orthorhombic K₂CuNbS₄ [Fddd] (structure relaxed with r2SCAN+rVV10) was studied in PBE0, where its calculated energy gap equals 3.71 eV. Within RPBE, Sr2AlNbO6 [Fm-3m] is found to have a high-frequency dielectric constant ε∞ of 4.56. Within SCAN, cubic SnTe is found to have a length of lattice vector a of 6.344 Å. Experimentally, SnTe (Fm-3m) has a = 6.32 Å (diffraction). Within OFR2, inverse Heusler Fe₂CoSi is found to have a length of lattice vector a of 5.545 Å. In the lab, it shows a = 5.64 Å (polycrystal, 295 K, powder X-ray diffraction). Within PBE0, TlAsS2 [P21/c] is found to have an E_form of -0.30 eV atom⁻¹. Within HSE, c-BN is found to have an incompressibility of 404 GPa. As measured, it has a bulk modulus of 400 GPa (zinc blende, 300 K). α-BeH₂ [Ibam] was studied in DFT-LDA, where its calculated direct gap Eg^dir equals 4.75 eV. corundum-type Ti₂O₃ [R-3c] was studied in MACE-MPA-0 (a learned potential that was trained on PBE), at its own relaxed structure and not DFT's, where its E_form equals -2.82 eV atom⁻¹. In experiments on it, the formation enthalpy is -367 kcal/mol (corundum). double perovskite Sr₂YTaO₆ was studied in r2SCAN+D3, where its calculated energy gap equals 4.45 eV. When it is measured, the band gap is 4.7 eV (powder, diffuse reflectance). Cs2ZnGe3Te8 [P212121] was studied in r2SCAN+D4, where its calculated energy gap equals 0.78 eV. In the lab, it shows a band gap of 1.07 eV (orthorhombic). Within PBE+D3, C14 Laves phase TaFe₂ is found to have a local spin moment on Ta of 0.08 μB and a local spin moment on Fe of 1.13 μB. CsCl-type CoAl was studied in HSEsol, where its effective isotropic shear modulus μ equals 140 GPa, its Young's modulus (isotropic average) equals 312 GPa, its Poisson's ratio (polycrystalline average) equals 0.118, its elastic modulus C11 equals 291 GPa, its elastic modulus C12 equals 58.5 GPa and its elastic modulus C13 equals 58.5 GPa. Experimentally, it has a Young's modulus of 300 GPa (B2, 250 K). orthorhombic SrHfO₃ [Pnma] (structure from r2SCAN relaxation) was studied in LC-ωPBE, where its calculated energy gap equals 11.34 eV. Experiment gives SrHfO3 (Pnma) a band gap of 6.1 eV (film, spectroscopic ellipsometry). orthorhombic Rb₃Ti₃O(PO₄)₃(P₂O₇) [Pca2₁] was studied in RPBE, where its atomic volume equals 14.9 Å^3/atom. chalcopyrite CuGaS2 [I-42d] was studied in revPBE, where its high-frequency dielectric constant ε∞ equals 8.85. When it is measured, the electronic permittivity is 6.15 (298 K). alpha-Sm [R-3m] was studied in HSE, where its atomic volume equals 35.2 Å^3/atom. As measured, Sm (R-3m) has a volume of 33.12 Å³/atom (diffraction). Within TASK, orthorhombic AgNbO₃ [Pbcm] (structure from r2SCAN relaxation) is found to have a calculated direct gap Eg^dir of 2.45 eV. Experimentally, AgNbO3 (Pbcm) has a band gap of 2.8 eV (polycrystal, UV-vis absorption). Within r²SCAN, BiTaO4 [Pnna] (on the r2SCAN+D4 structure) is found to have a high-frequency dielectric constant ε∞ of 5.38. orthorhombic CsB₃O₅ [P2₁2₁2₁] was studied in r2SCANh, where its calculated energy gap equals 7.00 eV. Experiment gives it an optical gap of 7.42 eV (absorption edge). Within PET-OMATPES (a learned potential that was trained on r2SCAN), at its own relaxed structure and not DFT's, C15 YFe2 [Fd-3m] is found to have an E_form of 0.03 eV atom⁻¹. hexagonal Pr₂O₃ was studied in LAK, where its E_form equals -3.58 eV atom⁻¹. When it is measured, the formation enthalpy is -1810 kJ/mol (powder, 298.15 K, assessed solution calorimetry). Within HSE, chalcopyrite CdSnAs2 [I-42d] is found to have a calculated energy gap of 0.22 eV. Experimentally, it has a band gap of 0.26 eV (chalcopyrite, 298 K). Within PBEsol with its own U and V, monoclinic Sr₂CaWO₆ [P2₁/c] (structure from r2SCAN relaxation) is found to have a calculated energy gap of 3.87 eV. In experiments on it, the band gap is 3.51 eV (double perovskite, powder, optical gap quoted from earlier work). rock-salt LiBr was studied in PET-OMAD, Reuss's bound at 300 K, on a structure that the potential relaxed and DFT didn't, where its incompressibility equals 22 GPa. When it is measured, the bulk modulus is 24.27 GPa (NaCl structure, Murnaghan fit to 45 kbar, piston displacement compression).